Cs2KInBr4 [P2/m] by HISS => computed band gap E_g 4.00 eV
1T-HfS2 [P-3m1] by HSE06 => computed band gap E_g 1.84 eV [expt.: band gap 1.96 eV]
Mg3CdTeS3 [R3m, no. 160], under uniaxial strain of -0.5% in the [11-20] direction by HSE06 => computed band gap E_g 2.52 eV
Sc2Se3 [R-3c, no. 167] by HSE06 => computed band gap E_g 2.04 eV [expt.: Sc2Se3 (Fddd): band gap 2.13 eV]
ReSeS [P2/m] by r2SCAN+rVV10 => computed band gap E_g 0.00 eV [expt.: ReSeS (alloy, P-1): optical gap 1.39 eV (exciton peak in optical absorption)]
IF [Cmcm, no. 63] by HSE06+D3 => computed band gap E_g 2.00 eV
ZrRhPt [P6_3/mmc, no. 194], fixed TiRhPt cell by HSE06 => computed band gap E_g 0.00 eV
SrIn2P2 [P6_3/mmc, no. 194] by DD-RSH-CAM+SOC => computed band gap E_g 0.91 eV
SrSc2TiO6 [P-3m1, no. 164], fixed SrSc2HfO6 cell by HSE06 => computed band gap E_g 3.11 eV
ZrV [P4/nmm, no. 129] by vdW-DF-cx => computed band gap E_g 0.00 eV
HfB [P2_1/m, no. 11] by optB86b-vdW => computed band gap E_g 0.00 eV [expt.: HfB (cubic, Fm-3m): band gap 0 eV (a metal, no gap)]
CsLi2Sb [Amm2, no. 38] by HSE06 => computed band gap E_g 1.25 eV